First-principles data

Task: estimate the MS2 result for BaBiSe2F (P4/nmm) (remark: doubtful: it includes the strain energy of another functional's geometry).
Answer: energy of formation -1.80 eV per atom

Q: What does GFN1-xTB (tight binding) give for Al3P2As (P3m1) (remark: without LO-TO splitting)?
A: The top optical phonon is 414 cm⁻¹.

Q: What does DFT-HSE06 give for CdHg2Zn2S5 (C222_1) (with the lattice vectors of MgHg2Zn2S5)?
A: The computed smallest direct gap is 1.557 eV.

Q: What does MACE-MPA-0 (machine-learned potential) give for Hf2Ta5 (I4/mmm)?
A: The elastic constant C44 is 44.95 GPa, the Poisson's ratio (Hill average) is 0.402, the longitudinal speed of sound in a polycrystal is 3.530 km/s, the transverse speed of sound in a polycrystal is 1.432 km/s and the elastic Debye temperature is 179.7 K.

Q: What does MACE-MPA-0 (machine-learned potential) give for CsNa2As (Fm-3m)?
A: The shear modulus (Hill average) is 5.09 GPa, the Young's modulus (Hill average) is 14.15 GPa, the elastic constant C11 is 39.52 GPa, the elastic constant C12 is 12.43 GPa, the elastic constant C44 is 2.27 GPa and the Poisson's ratio (Hill average) is 0.390.

Q: What does DFT-PBEsol give for Ta2Cr2AlC3 (P63/mmc) (-0.5% biaxial strain in the (0001) plane)?
A: The strain normal to the (0001) plane is 0.356 %.

Q: What does DFT-r2SCAN give for Nb3C4 (Immm) (on the lattice of Nb3B4)?
A: The bulk modulus is 270 GPa.

Task: estimate the DFT-HSE06 result for CoAl8 (I4/mmm).
Answer: volume 15.0 Å³ per atom

Task: estimate the DFT-HSE06 result for chalcopyrite AgAlS2 (I-42d) (+4.5% shear strain between [110] and [001]) (remark: doubtful).
Answer: hole mass (harmonic mean over directions) 0.914 m_e

Task: estimate the DFT-r2SCAN result for TiBiO3 (Pm-3m).
Answer: volume 12.3 Å³ per atom

Task: estimate the DFT-r2SCAN result for RhBO3 (R-3c).
Answer: volume 9.0 Å³ per atom

Q: What does HSE06+D3 give for Kr (P6_3/mmc)?
A: The density is 2.458 g/cm³, the mean distance to the nearest neighbour is 4.309 Å, the lattice constant a is 4.309 Å, the lattice constant c is 7.043 Å and the mean distance from the Kr site to its 12 nearest neighbours is 4.310 Å.
Experiment gives Kr (P63/mmc) a = 4 Å (film, 26 K). Experiment gives Kr (solid, Fm-3m) a density of 3.09 g/cm³ (solidified gas).

Q: What does DFT-PBEsol give for Rb4WO5 (I4)?
A: The energy of formation is -1.93 eV per atom.

Task: estimate the mTASK result for Ag5S2Cl (C2/m).
Answer: hole mass (harmonic mean over directions) 0.927 m_e

Q: What does rev-vdW-DF2 give for Ni5Al (Pmmn)?
A: The density of states within about 0.4 eV of the Fermi level is 1.346 states/eV per atom, the spin polarisation near the Fermi level is -22.10 % and the largest spin moment on one atom is 0.255 μB.

Q: What does PET-OMAD-S (machine-learned potential) give for Ti2MoSiGe5 (C2)?
A: The bulk modulus is 138 GPa.